CdMgSb₄Sn₂ in #82 was studied in PET-OMAD-S (machine-learned potential), where its single-crystal elastic constant C44 equals 26.07 GPa, its ν_VRH equals 0.300, its v_L (polycrystal) equals 3.674 km s⁻¹, its speed of sound (shear waves, polycrystal) equals 1.963 km s⁻¹ and its Debye temperature from elastic constants equals 200.9 K.
Within SevenNet-l3i5+D3(BJ) (machine-learned potential), Al₃In₂P₅ in #160 is found to have a single-crystal elastic constant C44 of 27.95 GPa, a ν_VRH of 0.292, a hardness (Vickers, empirical estimate) of 5.163 GPa, a v_L (polycrystal) of 5.766 km s⁻¹, a speed of sound (shear waves, polycrystal) of 3.127 km s⁻¹ and a Debye temperature from elastic constants of 370.1 K.
Within PET-MAD-S 1.6 (machine-learned potential), CdPdY in #189 is found to have a single-crystal elastic constant C44 of 39.19 GPa, a ν_VRH of 0.359, a v_L (polycrystal) of 3.733 km s⁻¹, a speed of sound (shear waves, polycrystal) of 1.752 km s⁻¹ and a Debye temperature from elastic constants of 210.7 K.
In₃IrPdTi₃ in #174 was studied in SevenNet-l3i5 (machine-learned potential), where its single-crystal elastic constant C44 equals 24.15 GPa, its ν_VRH equals 0.386, its v_L (polycrystal) equals 3.779 km s⁻¹, its speed of sound (shear waves, polycrystal) equals 1.631 km s⁻¹ and its Debye temperature from elastic constants equals 207.4 K.
AuC₄CuK₂ in #123 was studied in PET-MAD-S 1.6+D3(BJ) (machine-learned potential), where its single-crystal elastic constant C44 equals 1.19 GPa and its ν_VRH equals 0.297.
Within PET-MAD-S 1.6 (machine-learned potential), AsCuGa₂Se₂ in #119 is found to have a single-crystal elastic constant C44 of 42.16 GPa, a ν_VRH of 0.284, a v_L (polycrystal) of 4.413 km s⁻¹, a speed of sound (shear waves, polycrystal) of 2.424 km s⁻¹ and a Debye temperature from elastic constants of 286.0 K.
ScHfRuIn in P4mm was studied in PET-MAD-S 1.6 (machine-learned potential) (remark: doubtful: it relaxed to a cell whose proportions differ from the given one's by over 8%), where its single-crystal elastic constant C44 equals 47.37 GPa, its ν_VRH equals 0.259, its v_L (polycrystal) equals 4.199 km s⁻¹, its speed of sound (shear waves, polycrystal) equals 2.395 km s⁻¹ and its Debye temperature from elastic constants equals 292.7 K.
Hf₄IrNi₃ in #166 was studied in MACE-MPA-0 (machine-learned potential), where its single-crystal elastic constant C44 equals 34.17 GPa, its ν_VRH equals 0.393, its v_L (polycrystal) equals 3.928 km s⁻¹, its speed of sound (shear waves, polycrystal) equals 1.647 km s⁻¹ and its Debye temperature from elastic constants equals 217.3 K.
BiGa2FeO6 in R3 was studied in MACE-MPA-0 (machine-learned potential) (remark: not the ground state), where its single-crystal elastic constant C44 equals 47.31 GPa, its ν_VRH equals 0.336, its v_L (polycrystal) equals 5.442 km s⁻¹, its speed of sound (shear waves, polycrystal) equals 2.707 km s⁻¹ and its Debye temperature from elastic constants equals 399.7 K.
Hg5ZnSe3Te3 in P3m1 was studied in Stillinger-Weber (force field), where its single-crystal elastic constant C44 equals 16.07 GPa, its ν_VRH equals 0.340, its v_L (polycrystal) equals 3.033 km s⁻¹, its speed of sound (shear waves, polycrystal) equals 1.493 km s⁻¹ and its Debye temperature from elastic constants equals 160.8 K.
Within PET-MAD-S 1.6 (machine-learned potential), HgMg₄SSe₄ in #160 is found to have a single-crystal elastic constant C44 of 15.76 GPa, a ν_VRH of 0.343, a v_L (polycrystal) of 4.201 km s⁻¹, a speed of sound (shear waves, polycrystal) of 2.056 km s⁻¹ and a Debye temperature from elastic constants of 231.2 K.
Within PET-MAD-S 1.6 (machine-learned potential), CaGa₂Ir₂ in #127 is found to have a single-crystal elastic constant C44 of 61.39 GPa, a ν_VRH of 0.311, a v_L (polycrystal) of 4.550 km s⁻¹, a speed of sound (shear waves, polycrystal) of 2.381 km s⁻¹ and a Debye temperature from elastic constants of 313.9 K.
Al₂Co₂Pb in #164 was studied in PET-OMat-S (machine-learned potential), where its single-crystal elastic constant C44 equals 55.11 GPa, its ν_VRH equals 0.306, its v_L (polycrystal) equals 4.914 km s⁻¹, its speed of sound (shear waves, polycrystal) equals 2.600 km s⁻¹ and its Debye temperature from elastic constants equals 344.6 K.
Within SevenNet-0 (machine-learned potential), AlGaLa₂O₆ in #148 is found to have a single-crystal elastic constant C44 of 73.21 GPa, a ν_VRH of 0.300, a v_L (polycrystal) of 6.336 km s⁻¹, a speed of sound (shear waves, polycrystal) of 3.387 km s⁻¹ and a Debye temperature from elastic constants of 496.7 K.
LiPd₂Pt in #123 was studied in PET-OMat-S (machine-learned potential), where its single-crystal elastic constant C44 equals 73.52 GPa, its ν_VRH equals 0.357, its v_L (polycrystal) equals 4.235 km s⁻¹, its speed of sound (shear waves, polycrystal) equals 1.999 km s⁻¹ and its Debye temperature from elastic constants equals 274.5 K.
Ge₄Si₃Sn₅ in #156 was studied in PET-OMat-S (machine-learned potential), where its single-crystal elastic constant C44 equals 24.67 GPa, its ν_VRH equals 0.257, its hardness (Vickers, empirical estimate) equals 4.240 GPa, its v_L (polycrystal) equals 4.226 km s⁻¹, its speed of sound (shear waves, polycrystal) equals 2.419 km s⁻¹ and its Debye temperature from elastic constants equals 263.7 K.
Li₃Mg in #225 (at the lattice parameters of Li₃Tl) was studied in PBEsol, where its single-crystal elastic constant C44 equals 17.39 GPa and its ν_VRH equals 0.374.
Within MACE-MPA-0 (machine-learned potential), Cr₃Se₄ in #148 is found to have a single-crystal elastic constant C44 of 23.32 GPa, a ν_VRH of 0.183, a v_L (polycrystal) of 2.848 km s⁻¹, a speed of sound (shear waves, polycrystal) of 1.774 km s⁻¹ and a Debye temperature from elastic constants of 212.6 K.
AsNSc₂ in #166 was studied in MACE-MPA-0 (machine-learned potential), where its single-crystal elastic constant C44 equals 81.73 GPa, its ν_VRH equals 0.297, its v_L (polycrystal) equals 6.601 km s⁻¹, its speed of sound (shear waves, polycrystal) equals 3.546 km s⁻¹ and its Debye temperature from elastic constants equals 472.6 K.
CdCl₆CsLa in #149 was studied in MACE-MPA-0 (machine-learned potential), where its single-crystal elastic constant C44 equals 3.91 GPa, its ν_VRH equals 0.278, its v_L (polycrystal) equals 2.324 km s⁻¹, its speed of sound (shear waves, polycrystal) equals 1.288 km s⁻¹ and its Debye temperature from elastic constants equals 125.6 K.
Within PET-OMat-S (machine-learned potential), HgPd₂Sc₃ in #123 is found to have a single-crystal elastic constant C44 of 40.83 GPa, a ν_VRH of 0.365, a v_L (polycrystal) of 4.126 km s⁻¹, a speed of sound (shear waves, polycrystal) of 1.900 km s⁻¹ and a Debye temperature from elastic constants of 237.0 K.
HgSe in #160 was studied in r2SCAN, where its single-crystal elastic constant C44 equals 11.35 GPa, its ν_VRH equals 0.377, its v_L (polycrystal) equals 2.946 km s⁻¹, its speed of sound (shear waves, polycrystal) equals 1.310 km s⁻¹ and its Debye temperature from elastic constants equals 142.1 K. Experiment gives HgSe (F-43m) a Poisson's ratio of 0.361 (isotropic average of measured elastic constants). Experiment gives HgSe (zincblende, F-43m) a Debye temperature of 151 K (from elastic constants, low-temperature limit).
Within MACE-MPA-0 (machine-learned potential), BaIO₆Rh in #149 is found to have a single-crystal elastic constant C44 of 28.46 GPa, a ν_VRH of 0.312, a v_L (polycrystal) of 4.768 km s⁻¹, a speed of sound (shear waves, polycrystal) of 2.490 km s⁻¹ and a Debye temperature from elastic constants of 329.5 K.
Within rigid-ion Morse (force field), LiNbO3-type O₃TiZn in #161 is found to have a single-crystal elastic constant C44 of 95.38 GPa, a ν_VRH of 0.279, a v_L (polycrystal) of 8.051 km s⁻¹, a speed of sound (shear waves, polycrystal) of 4.461 km s⁻¹ and a Debye temperature from elastic constants of 684.1 K.
CuSiY in #194 was studied in PET-OMat-S (machine-learned potential), where its single-crystal elastic constant C44 equals 64.32 GPa, its ν_VRH equals 0.241, its v_L (polycrystal) equals 5.676 km s⁻¹, its speed of sound (shear waves, polycrystal) equals 3.314 km s⁻¹ and its Debye temperature from elastic constants equals 413.6 K.
Within AM05, Ag₂AlTi in #225 is found to have a single-crystal elastic constant C44 of 89.51 GPa and a ν_VRH of 0.362.
Within SevenNet-0 (machine-learned potential), FeCoGa in I4mm (remark: doubtful: it relaxed to a cell whose proportions differ from the given one's by over 8%) is found to have a single-crystal elastic constant C44 of 66.68 GPa, a ν_VRH of 0.380, a v_L (polycrystal) of 4.798 km s⁻¹, a speed of sound (shear waves, polycrystal) of 2.112 km s⁻¹ and a Debye temperature from elastic constants of 309.0 K.
Ag₂O₄SiZn in #82 was studied in SevenNet-0 (machine-learned potential), where its single-crystal elastic constant C44 equals 13.05 GPa, its ν_VRH equals 0.430, its v_L (polycrystal) equals 4.557 km s⁻¹, its speed of sound (shear waves, polycrystal) equals 1.599 km s⁻¹ and its Debye temperature from elastic constants equals 227.4 K.
Within PBEsol, BeN₄Sc₂Si in #121 (at the lattice parameters of BeAl₂SiN₄) is found to have a single-crystal elastic constant C44 of -58.71 GPa.
CFe₂RuZn in #123 was studied in MACE-MPA-0 (machine-learned potential), where its single-crystal elastic constant C44 equals 70.87 GPa, its ν_VRH equals 0.286, its v_L (polycrystal) equals 6.169 km s⁻¹, its speed of sound (shear waves, polycrystal) equals 3.375 km s⁻¹ and its Debye temperature from elastic constants equals 493.6 K.
Within SevenNet-l3i5 (machine-learned potential), MnNi₆Zn in #123 is found to have a single-crystal elastic constant C44 of 105.3 GPa, a ν_VRH of 0.285, a v_L (polycrystal) of 5.143 km s⁻¹, a speed of sound (shear waves, polycrystal) of 2.822 km s⁻¹ and a Debye temperature from elastic constants of 419.1 K.
Within r2SCAN, Ta2Pt9Ni in P4/mmm (remark: doubtful) is found to have a single-crystal elastic constant C44 of 128.5 GPa, a ν_VRH of 0.321, a v_L (polycrystal) of 4.468 km s⁻¹, a speed of sound (shear waves, polycrystal) of 2.295 km s⁻¹ and a Debye temperature from elastic constants of 308.6 K.